DFT results

crystal; space group; case; functional; remark; theoretical band gap [eV]; experimental value
tetragonal Hf2Mn; I4/mmm; keeping the Ta2Mn lattice; LDA (VWN); -; 0.00; -
WSe2; P-6m2; -3% biaxial strain in the (0001) plane; r2SCAN+rVV10; -; 1.22; unstrained WSe2 (P63/mmc): band gap 1.2 eV (indirect)
rhombohedral MgAl2GeO6; R3; keeping the MgAl2SnO6 lattice; HSE06; -; 5.68; -
SrPb3Ti4O12; Amm2; -; PBEsol; -; 1.71; -
LuSiO; R-3m; +2.25% shear strain between [11-20] and [1-100]; HSE06; -; 1.17; -
cubic K2SnCl6; -; -; PBEsol+D3(BJ); -; 2.36; -
monoclinic ordered MgNi5As1.5P0.5; C2; -; PBEsol; -; 0.00; -
monoclinic LiSeAsS; Cm; -; MN12-SX; -; 1.03; -
ZrS3; P21/m; -; LDA; -; 0.93; band gap 1.91 eV
BaSiS3; C2/m; on the lattice of BaSiSe3; r2SCAN; -; 3.29; -
trigonal PdNi2Cu2In; P3m1; -; HSE06; -; 0.00; -
rock-salt InN; Fm-3m; -1.6% biaxial strain in the (001) plane; LDA; doubtful: the gap is so narrow that the bands may be crossed or inverted; 0.10; unstrained InN (phase not stated): band gap 0.7 eV (approximate, revised value)
Ca2CuGa3Al4; P-4m2; -; PBEsol; -; 0.00; -
orthorhombic YSbS; Pmmn; keeping the YAsS lattice; r2SCAN; -; 0.00; -
monoclinic MgAgAlSe3; Cm; -3% uniaxial deformation along [010]; HSE06; -; 1.81; -
SC16 GaAs; -; -1% uniaxial deformation along [110]; HSE06; -; 0.00; unstrained GaAs (zincblende, F-43m): band gap 1.4 eV
tetragonal ordered Ga0.6Al0.4P0.4Sb0.6; I-4m2; keeping the Ga3Al2As2Sb3 lattice; HSE06; -; 0.85; -
cubic Au3Sb; Pm-3m; -; HSE06; -; 0.00; -
Bi2TaNbO8; P2/c; -; PBEsol; -; 2.74; -
cubic SrCd5; F-43m; -; HISS; -; 0.00; -
rhombohedral TiPt2S6; R-3; -; B3PW91; -; 2.22; -
monoclinic CH3F; P2_1/c; -; HSE12s; -; 9.34; -
tetragonal Ca5Bi2O2; P4/mmm; biaxially strained by +2.4% in the (001) plane; SOGGA11; -; 1.22; -
trigonal K2TiN2; P-3m1; biaxially strained by -1.2% in the (0001) plane; PBEsol; -; 0.00; -
C8H5FN4; P-1; at 3 GPa; HSE06+D3(BJ); -; 3.39; -
cubic Sc6LuGaO; F-43m; -; HSE06; -; 0.00; -
orthorhombic MgGa2SiAs4; Fmm2; -; r2SCAN; -; 1.18; -
tetragonal Pb4BeS4Te; I4/m; -; HSE06; -; 1.13; -
orthorhombic Ba4O2TeSe; Amm2; keeping the Sr4O2TeSe lattice; HSE06; -; 2.42; -
Ti2Ni2Au; P4/mbm; -; PBEsol; -; 0.00; -
orthorhombic ordered In0.875Al0.125N; Amm2; -; HSE06; -; 0.95; -
CaZrN2; P4/nmm; -; HSE06; -; 2.56; -